First-principles data

Task: estimate the r2SCAN result for TaNbW$_2$Mo$_8$ (P$\bar{1}$, triclinic).
Answer: density of states within about 0.4 eV of the Fermi level 0.475 states/eV per atom

Task: estimate the r2SCAN result for Hf$_2$ZrGa$_3$Al$_6$ (Fmmm, orthorhombic) (external pressure of 4 GPa).
Answer: density of states within about 0.4 eV of the Fermi level 0.282 states/eV per atom

Task: estimate the PBEsol result for CrC$_4$ (Pnnm, orthorhombic) (lattice fixed to that of CrB$_4$).
Answer: density of states within about 0.4 eV of the Fermi level 0.399 states/eV per atom and highest zone-centre vibration of the computed cell 1433 cm⁻¹

Task: estimate the HSE06 result for InPd (Pm$\bar{3}$m, cubic) (remark: doubtful).
Answer: density of states within about 0.4 eV of the Fermi level 0.315 states/eV per atom

Task: estimate the r2SCAN result for YAg$_2$Si$_2$ (Fmmm, orthorhombic).
Answer: density of states within about 0.4 eV of the Fermi level 0.207 states/eV per atom

Q: What does PBEsol give for Ba$_4$Co$_2$Ag$_2$CN (I4/mmm, tetragonal)?
A: The density of states within about 0.4 eV of the Fermi level is 0.561 states/eV per atom and the highest zone-centre vibration of the computed cell is 797.4 cm⁻¹.

Task: estimate the r2SCAN+rVV10 result for NbCr$_2$C$_2$N (Amm2, orthorhombic).
Answer: density of states within about 0.4 eV of the Fermi level 0.352 states/eV per atom

Task: estimate the r2SCAN+D3(BJ) result for In$_6$S$_2$Se$_2$Te$_5$ (C2/m, monoclinic).
Answer: density of states within about 0.4 eV of the Fermi level 0.208 states/eV per atom

Task: estimate the vdW-DF-C09 result for RuPdP (F$\bar{4}$3m, cubic) (remark: doubtful).
Answer: density of states within about 0.4 eV of the Fermi level 0.495 states/eV per atom

Task: estimate the HSE06 result for LaMn$_2$Ge$_2$N (Cmmm, orthorhombic) (+2% biaxial (001) strain at constant perpendicular cell length).
Answer: density of states within about 0.4 eV of the Fermi level 0.382 states/eV per atom, largest spin moment on one atom 3.920 μB, energy relative to the unstrained cell 8.091 meV/atom and mean in-plane stress, positive in tension 3.636 GPa

Task: estimate the MS-B86bl result for Ge$_4$SnSi$_2$C (Pm, monoclinic).
Answer: density of states within about 0.4 eV of the Fermi level 0.195 states/eV per atom

Task: estimate the r2SCAN result for La5Si2O12 (C2/m).
Answer: density of states within about 0.4 eV of the Fermi level 0.554 states/eV per atom and highest zone-centre vibration of the computed cell 699.4 cm⁻¹

Task: estimate the HSE06 result for WPt$_2$Cu (Cmmm, orthorhombic).
Answer: density of states within about 0.4 eV of the Fermi level 0.334 states/eV per atom

Task: estimate the PBEsol result for AuAg (Pmma, orthorhombic).
Answer: density of states within about 0.4 eV of the Fermi level 0.287 states/eV per atom, Drude plasma energy (mean over directions) 8.018 eV and resistivity times mean free path, ρλ (mean over directions) 9.892 10⁻¹⁶ Ω m²
In experiments on Au0.5Ag0.5 (alloy, Fm-3m), the plasma energy is 9.02 eV (film, Drude term of a Drude plus two-critical-point model).

Task: estimate the OFR2 result for Ca$_2$N$_2$S (C2/c, monoclinic).
Answer: density of states within about 0.4 eV of the Fermi level 0.525 states/eV per atom

Q: What does r2SCAN+rVV10 give for Fe$_2$BiSbO$_8$ (Immm, orthorhombic) (remark: not the ground state)?
A: The density of states within about 0.4 eV of the Fermi level is 0.082 states/eV per atom, the spin polarisation near the Fermi level is 80.33 % and the largest spin moment on one atom is 4.088 μB.

Q: What does TM give for ReWCr$_{10}$ (C2/m, monoclinic) (remark: doubtful: the run may have ended in a false, metastable or unconverged electronic or spin state)?
A: The density of states within about 0.4 eV of the Fermi level is 0.932 states/eV per atom and the largest spin moment on one atom is 0.001 μB.

Q: What does HSE06+D3(BJ) give for Ti4S5Te3 (P3m1) (+1.2% uniaxial strain along [11-20])?
A: The density of states within about 0.4 eV of the Fermi level is 0.308 states/eV per atom, the energy relative to the unstrained cell is 0.686 meV/atom and the uniaxial stress, positive in tension is 1.170 GPa.

Q: What does r2SCAN+D3(BJ) give for Pt5S3Se5Te2 (P3m1) (at 8 GPa)?
A: The density of states within about 0.4 eV of the Fermi level is 0.260 states/eV per atom.

Q: What does LDA give for ZrTa$_3$Si$_2$Ge$_2$Te$_4$ (Fmm2, orthorhombic)?
A: The density of states within about 0.4 eV of the Fermi level is 0.418 states/eV per atom and the energy of mixing from ZrTa3Si4Te4 and ZrTa3Ge4Te4 in the I4mm structure is 5.939 meV/atom.

Task: estimate the WC result for PtAu$_2$Cu$_9$ (P$\bar{3}$m1, trigonal).
Answer: density of states within about 0.4 eV of the Fermi level 0.263 states/eV per atom

Task: estimate the vdW-DF-C09 result for Y$_3$Au$_3$Ag$_3$Al$_2$Ga (Imm2, orthorhombic).
Answer: density of states within about 0.4 eV of the Fermi level 0.390 states/eV per atom

Q: What does HSE06 give for Mn$_2$CoNi (I$\bar{4}$m2, tetragonal)?
A: The density of states within about 0.4 eV of the Fermi level is 0.359 states/eV per atom, the spin polarisation near the Fermi level is -31.24 % and the largest spin moment on one atom is 4.184 μB.

Q: What does r2SCAN give for LaCo$_2$SiGe (I4mm, tetragonal)?
A: The density of states within about 0.4 eV of the Fermi level is 0.709 states/eV per atom, the highest zone-centre vibration of the computed cell is 379.9 cm⁻¹ and the energy of mixing from LaCo2Ge2 and LaCo2Si2 in the I4/mmm structure is -2.225 meV/atom.